Simulation summary

According to DFT-r2SCAN, HfTa2 (P6_3/mmc) has a net magnetic moment μ of 0.00 μ_B/atom.

According to DFT-r2SCAN, PuFe2Si2 (C2/m) has a net magnetic moment μ of 0.00 μ_B/atom.

According to DFT-r2SCAN, L12 NiPt3 (Pm-3m) has a net magnetic moment μ of 0.00 μ_B/atom.

At the r2SCAN+U level, Ca2CrTaO6 (I4/m) shows a net magnetic moment μ of 0.00 μ_B/atom.

At the DFT-r2SCAN level, FePd5Cu2 (Fmm2) shows a net magnetic moment μ of 0.55 μ_B/atom.

According to r2SCAN+U, SrCo4O8 (C2/m) has a net magnetic moment μ of 0.00 μ_B/atom.

According to r2SCAN+rVV10, FrFe2Se3 (Cmcm) has a net magnetic moment μ of 0.00 μ_B/atom.

According to DFT-r2SCAN, CeAuAl (Pnma) has a net magnetic moment μ of 0.40 μ_B/atom.

When Fe0.75Pt0.25 (Pm-3m) is measured, the saturation moment per atom is 2.15 μB. According to DFT-r2SCAN, Fe3Pt (Cmcm) has a net magnetic moment μ of 2.30 μ_B/atom.

According to r2SCAN+U, Ba2Pb2YCu3O8 (P2221) has a net magnetic moment μ of 0.00 μ_B/atom.

According to DFT-r2SCAN, KCo2In9 (P6/mmm) has a net magnetic moment μ of 0.00 μ_B/atom.

According to r2SCAN+U, steedeite (NaMn2H2Si3BO11) has a net magnetic moment μ of 0.50 μ_B/atom.